Crystal; Symmetry; Case; Method; Result; expt.
K5AuPAs; P63mc; -; LDA; "lattice constant a 5.530 Å; unit-cell edge length c 18.59 Å; density 3.362 g/cc; average nearest-neighbor distance 2.891 Å"; -
Li2Mg4CoAu; R-3m; -2.4% strain applied along the [0001] axis; GGA-PBEsol; "lattice constant a 4.535 Å; unit-cell edge length c 21.68 Å; density 4.735 g/cc; average nearest-neighbor distance 2.651 Å; distance from lithium to the closest atom in its first coordination shell 2.653 Å; longest Li bond length in the first coordination shell 3.204 Å"; -
WMo; Cmmm; (100)-plane biaxial strain: +2.4%; GGA-PBEsol; "lattice constant a 3.091 Å; unit-cell edge length b 4.554 Å; unit-cell edge length c 4.550 Å; density 14.51 g/cc; average nearest-neighbor distance 2.750 Å; distance from molybdenum to the closest atom in its first coordination shell 2.750 Å"; -
ZrTaMn; Imma; (010)-plane biaxial strain: -1%; GGA-PBE; "lattice constant a 5.188 Å; unit-cell edge length b 5.613 Å; unit-cell edge length c 7.077 Å; density 10.54 g/cc; average nearest-neighbor distance 2.697 Å; distance from manganese to the closest atom in its first coordination shell 2.594 Å"; -
VCoB2; I-4m2; -; GGA-PBEsol; "lattice constant a 2.956 Å; unit-cell edge length c 15.07 Å; density 6.633 g/cc; average nearest-neighbor distance 1.958 Å; distance from cobalt to the closest atom in its first coordination shell 2.040 Å; longest Co bond length in the first coordination shell 2.136 Å"; -
Ta2WGe6; C222; -; GGA-PBE; "lattice constant a 4.958 Å; unit-cell edge length b 8.657 Å; unit-cell edge length c 6.757 Å; density 11.24 g/cc; average nearest-neighbor distance 2.661 Å; distance from tungsten to the closest atom in its first coordination shell 2.658 Å"; -
Li2SbNbO6; R-3; +0.75% uniaxial strain along [0001]; GGA-PBEsol; "lattice constant a 5.138 Å; unit-cell edge length c 13.83 Å; density 5.113 g/cc; average nearest-neighbor distance 1.973 Å; distance from lithium to the closest atom in its first coordination shell 1.970 Å; longest Li bond length in the first coordination shell 1.970 Å"; -
TiV3O8; P2/m; (001)-plane biaxial strain: -0.5%; r²SCAN; "lattice constant a 4.537 Å; unit-cell edge length b 2.854 Å; unit-cell edge length c 9.200 Å; density 4.581 g/cc; average nearest-neighbor distance 1.904 Å; distance from oxygen to the closest atom in its first coordination shell 1.880 Å"; -
Hf3Pt; P63/mmc; at 5 GPa; GGA-PBEsol; "lattice constant a 5.867 Å; unit-cell edge length c 4.980 Å; density 16.35 g/cc; average nearest-neighbor distance 2.866 Å; distance from platinum to the closest atom in its first coordination shell 2.934 Å; longest Pt bond length in the first coordination shell 2.982 Å"; -
In3GaSe2S2; R3m; (0001)-plane biaxial strain: +0.8%; r²SCAN+D3(BJ); "lattice constant a 3.900 Å; unit-cell edge length c 48.96 Å; density 4.915 g/cc; average nearest-neighbor distance 2.548 Å; distance from gallium to the closest atom in its first coordination shell 2.435 Å; longest Ga bond length in the first coordination shell 2.622 Å"; -
WReS4; Cm; +3% biaxial strain in the (100) plane; r²SCAN+D3(BJ); "lattice constant a 12.18 Å; unit-cell edge length b 3.258 Å; unit-cell edge length c 5.666 Å; density 7.457 g/cc; average nearest-neighbor distance 2.393 Å; distance from tungsten to the closest atom in its first coordination shell 2.405 Å"; -
TiNb2N3; P-3m1; -; GGA-PBEsol; "lattice constant a 3.035 Å; unit-cell edge length c 7.597 Å; density 7.556 g/cc; average nearest-neighbor distance 2.149 Å"; -
indium monotelluride (InTe); C2/m; (001)-plane biaxial strain: -1.5%; PBE+D3(BJ); "lattice constant a 12.20 Å; unit-cell edge length b 4.389 Å; unit-cell edge length c 4.852 Å; density 6.591 g/cc; average nearest-neighbor distance 2.863 Å; distance from tellurium to the closest atom in its first coordination shell 2.897 Å"; unstrained InTe (tetragonal, I4/mcm): density = 6.29 g/cm³
RuIrO4; P21/c; -; r²SCAN; "lattice constant a 4.873 Å; unit-cell edge length b 4.873 Å; unit-cell edge length c 4.871 Å; density 10.26 g/cc; average nearest-neighbor distance 1.983 Å; lattice parameter β (conventional cell) 90.04 deg"; -
Si2GeN4; P21/m; +2% uniaxial strain along [100]; LDA; "lattice constant a 7.855 Å; unit-cell edge length b 2.944 Å; unit-cell edge length c 7.721 Å; density 3.986 g/cc; average nearest-neighbor distance 1.743 Å; distance from germanium to the closest atom in its first coordination shell 1.805 Å"; -
CdNi2P2O8; Fddd; -; PBE+U; "lattice constant a 6.761 Å; unit-cell edge length b 12.05 Å; unit-cell edge length c 15.48 Å"; -
Ti3Co2Al2; C2/m; -; GGA-PBEsol; "lattice constant a 10.38 Å; unit-cell edge length b 2.894 Å; unit-cell edge length c 6.586 Å; density 5.447 g/cc; average nearest-neighbor distance 2.506 Å; lattice parameter β (conventional cell) 103.6 deg"; -
Ba3Cr2O6; I4/mmm; -; PBE+U; "lattice constant a 4.042 Å; unit-cell edge length c 21.47 Å"; -
LiAg3Br4; C2/m; -; GGA-PBE; "lattice constant a 13.56 Å; unit-cell edge length b 4.085 Å; unit-cell edge length c 7.100 Å; density 5.573 g/cc; average nearest-neighbor distance 2.860 Å; lattice parameter β (conventional cell) 99.94 deg"; -
Na2Cu4S3; C2/m; (010)-plane biaxial strain: -2.4%; r²SCAN; "lattice constant a 15.59 Å; unit-cell edge length b 3.853 Å; unit-cell edge length c 9.953 Å; density 4.628 g/cc; average nearest-neighbor distance 2.380 Å; distance from copper to the closest atom in its first coordination shell 2.245 Å"; "Na2Cu4S3 (C2/m): a = 15.63, b = 3.86, c = 10.33 Å (diffraction, on the paper's own axes); unstrained Na2Cu4S3 (Ag4K2S3 type, C2/m): density = 4.45 g/cm³ (single crystal, directly measured density)"
Hf3ZrC2N2; C2/m; (001)-plane biaxial strain: -1.2%; GGA-PBE; "lattice constant a 10.68 Å; unit-cell edge length b 3.222 Å; unit-cell edge length c 5.679 Å; density 11.71 g/cc; average nearest-neighbor distance 2.263 Å; distance from zirconium to the closest atom in its first coordination shell 2.307 Å"; -
Ba2TiTaO6; P4/mmm; -; GGA-PBEsol; "lattice constant a 5.713 Å; unit-cell edge length c 4.043 Å; density 7.542 g/cc; average nearest-neighbor distance 2.182 Å; distance from oxygen to the closest atom in its first coordination shell 2.009 Å; longest O bond length in the first coordination shell 2.031 Å"; -
Au4Li; R-3m; (0001)-plane biaxial strain: -1%; GGA-PBE; "lattice constant a 2.857 Å; unit-cell edge length c 36.19 Å; density 15.47 g/cc; average nearest-neighbor distance 2.771 Å; distance from gold to the closest atom in its first coordination shell 2.714 Å; longest Au bond length in the first coordination shell 3.089 Å"; -
Zr2Ti2Si3Ge; Pm; -; GGA-PBEsol; "lattice constant a 5.167 Å; unit-cell edge length b 3.724 Å; unit-cell edge length c 6.731 Å; density 5.578 g/cc; average nearest-neighbor distance 2.548 Å; lattice parameter β (conventional cell) 90.09 deg"; -